* C4H3F2N (space group Pbca): PET-OMat-S+D3(BJ) (machine-learned potential) V/N 11 Å^3/atom; vs observed: volume 10.40 Å³/atom (120 K, diffraction)
* GeS2 (space group I-42d, No. 122): LDA (remark: doubtful: it relaxed to a cell whose proportions differ from the given one's by over 8%) theoretical minimum direct energy gap 2.619 eV